Experimentally, Fe3S4 (Fd-3m) has an ordered moment of 3 μB (for Fe, 10 K, neutron powder diffraction) and a saturation moment per atom of 0.4843 μB (powder, 10 K, magnetometry).
Q: What does r2SCAN+rVV10 give for orthorhombic Fe₃S₄ (iron(II,III) sulfide) (space group Aem2)?
A: The site magnetic moment (max.) is 3.51 Bohr magnetons, the saturation magnetization is 0.00 T, the magnitude of the spin polarisation of the Fermi-level density of states is 0.00 % and the energy gain of the FM state over the most stable alternative spin configuration is -249.6 meV per magnetic atom.